formula  space group  functional  remark  formation energy [eV/atom]  experimental value
TaTi3  Fm-3m  GGA-PBE  -  0.10  -
N2NbTa  P3m1  GGA-PBE  -  -0.93  -
Si2Ni  Fm-3m  r²SCAN  -  -0.34  formation enthalpy -20.7 kcal/mol (CaF2 type)
Ge2MgO6Zn  R3  SevenNet-0 (machine-learned potential)  -  -1.88  -
HfO6PbSrZr  F-43m  SevenNet-0 (machine-learned potential)  -  -2.91  -
CuO2  P42/mnm  GGA-PBE  doubtful  -0.08  -
BiInMn3Ti3  Amm2  DFT-LDA  doubtful: it includes the strain energy of another functional's geometry  0.10  -
rutile TiO2  P42/mnm  GGA-PBE  -  -3.01  formation enthalpy -943.9 kJ/mol (298 K, CODATA review of thermochemical data)
Nb2CoNiSi2  R-3m  vdW-DF-cx  -  -0.15  -
La7Pd3  P63mc  DFT-LDA  doubtful: it includes the strain energy of another functional's geometry  -0.44  -
cubic perovskite potassium copper fluoride  -  DFT-LDA  -  -2.41  -
PbSnH8  Amm2  DFT-LDA  doubtful: it relaxed to a cell whose proportions differ from the given one's by over 8%  0.08  -
Sc2InGaSe6  P-3m1  r²SCAN  -  -1.06  -
tungsten disulfide  Pa-3  AM05  doubtful: it includes the strain energy of another functional's geometry  -0.27  WS2 (P63/mmc): formation enthalpy -62 kcal/mol (298 K)
diplatinum silicide  Pnnm  PET-OMat-S (machine-learned potential)  -  -0.49  Pt2Si (I4/mmm): formation enthalpy -213 kJ/mol (298 K)
B2N3Sb  Fmm2  DFT-LDA  doubtful: it includes the strain energy of another functional's geometry  -0.35  -
Co2NiSi3  P4/mmm  PET-OMat-S (machine-learned potential)  -  -0.37  -
GeSb2Se4  I-4m2  r²SCAN  -  -0.14  -
In3NPAs  P3m1  MACE-MPA-0 (machine-learned potential)  -  0.01  -
Al4AsN2Sb  P-42m  PET-OMAD-S (machine-learned potential)  -  -0.47  -
Al6N5P  P3m1  GGA-PBEsol  -  -1.17  -
Se4SnZr  P-4m2  SevenNet-l3i5 (machine-learned potential)  -  -0.63  -
BiO6Ru2Ti  R3  GGA-PBEsol  doubtful: it includes the strain energy of another functional's geometry  -1.46  -
BaIrAgIn2  I4mm  SevenNet-0 (machine-learned potential)  doubtful: it relaxed to a cell whose proportions differ from the given one's by over 8%  -0.30  -
palladium monogermanide  P213  revTPSS  doubtful: it includes the strain energy of another functional's geometry  -0.45  -
B2CrTi2  P4/mbm  r²SCAN  -  -0.66  -
HfN4TiZr2  Pmm2  SevenNet-l3i5 (machine-learned potential)  -  -1.72  -
Al2SSe  P3m1  DFT-LDA  doubtful: it includes the strain energy of another functional's geometry  -0.84  -
C3NbTa2  P-6m2  GGA-PBEsol  -  -0.44  -
Ni3Al4  C2/m  DFT-LDA  doubtful: it includes the strain energy of another functional's geometry  -0.54  -
Pb4S3Te5Zn4  P3m1  GGA-PBEsol  -  -0.30  -
Ca2ScNbO6  P4/mmm  r²SCAN  -  -3.29  -